DFT results

C54-titanium disilicide (100) surface, 8.4 Å thin film | GGA-PBE | computed band gap: 0.0 eV [observed: bulk TiSi2 (Fddd): band gap = 0 eV (a metal, no gap)]